CoPt (Pm-3m) | DFT-PBEsol | density of states within about 0.2 eV of the Fermi level 1.716 states/eV per atom | mean Fermi velocity 2.351 10⁵ m/s | spin polarisation near the Fermi level -82.43 % | largest spin moment on one atom 1.894 μB [observed: CoPt (CuAuI type, P4/mmm): ordered moment 1.6 μB (for Co, atomically ordered)]
PtSe2, sheet | GFN1-xTB (tight binding) | hole mass (harmonic mean over directions) 2.033 m_e
CoNiB (Fmmm) | DFT-PBE | density of states within about 0.2 eV of the Fermi level 0.804 states/eV per atom | spin polarisation near the Fermi level -19.87 % | largest spin moment on one atom 0.655 μB
WMoS2Se2 (P3m1), -4.5% (0001) biaxial strain | GW (G0W0@PBE) | computed band gap 1.29 eV [observed: WMoS2Se2 (alloy, P63/mmc): optical gap 1.74 eV (nanostructure, UV-Vis absorbance)]
Ti3PdSi4 (Pm), +1% biaxial strain in the (001) plane | LAK | density of states within about 0.2 eV of the Fermi level 0.578 states/eV per atom
Cr3MoO12 (Cmmm), lattice parameters set to W3MoO12 values | DFT (LDA) (remark: doubtful) | density of states within about 0.4 eV of the Fermi level 0.459 states/eV per atom
BeZnO2 (Pmn21) | DFT-PBE | computed smallest direct gap 2.285 eV
WMoS4, sheet, +2% uniaxial strain along a shortest lattice vector | DFT-PBEsol | transverse strain in the plane -0.447 %
Sr3Rh2S7 (I4/mmm) | PET-OMat-S (machine-learned potential) | lowest optical phonon at the zone centre (negative if imaginary) -127.9 cm⁻¹
KNaH2Te2 (Pm) | DFT-PBE | computed smallest direct gap 2.175 eV
Ag5CuSn2 (P21/m), under uniaxial strain of +2.4% in the [001] direction, other dimensions fixed | DFT-PBE | density of states within about 0.4 eV of the Fermi level 0.260 states/eV per atom
Ta2O5 (Pmm2), uniaxial strain ε = +3% along [010] | HSE06@PBE | computed smallest direct gap 4.424 eV [observed: unstrained Ta2O5 (Amm2): band gap 4.0 eV (powder, diffuse reflectance)]
Fe4TiGeO8 (I-4m2) | PBE+U | energy of formation -2.11 eV per atom
SnGe2Si3N8 (Pm) | DFT (LDA) | hole mass (harmonic mean over directions) 1.198 m_e
Janus SnSSe, +0.75% (0001) biaxial strain | GW (G0W0@LDA) | computed smallest direct gap 1.603 eV
Sr2BiNbO6 (P4/mmm) | LAK (remark: doubtful: it includes the strain energy of another functional's geometry) | energy of formation -2.52 eV per atom
TaWMo2C4 (P3m1), on the lattice of TaWMo2N4 | r²SCAN+rVV10 | computed band gap 0.00 eV
In2GeSiO7 (Cm), ε_biax = -3% in the (001) plane, all other strains zero | HSE06@PBE | computed smallest direct gap 4.819 eV
BiPb2TaO6 (Amm2) | hybrid DFT (HSE06) | computed smallest direct gap 2.830 eV
gamma-Si3N4 (Fd-3m), +2.4% biaxial strain in the (001) plane, other dimensions held | HSE06@PBE | computed smallest direct gap 4.331 eV [observed: unstrained Si3N4 (c (cubic), Fd-3m): band gap 4.8 eV]
TiSnS4 (P2/m) | PBE+D3(BJ) | density 3.982 g/cm³ | mean distance to the nearest neighbour 2.467 Å | lattice constant a 5.586 Å | lattice constant b 3.524 Å | lattice constant c 6.247 Å | β of the conventional cell 91.15 °
ordered Ga1.5Al0.5O3 (Cm), +1.5% (001) biaxial strain | HSE06@PBE | computed band gap 4.29 eV [observed: Ga1.5Al0.5O3 (alloy, monoclinic beta, C2/m): band gap 5.15 eV (film, XPS energy loss onset)]
RbLiS (P63/mmc), on the lattice of KLiS | DFT (r2SCAN) | computed smallest direct gap 3.563 eV
BaIn2 (P4/nmm) | PBE+D3 | lowest optical phonon at the zone centre (negative if imaginary) 50.24 cm⁻¹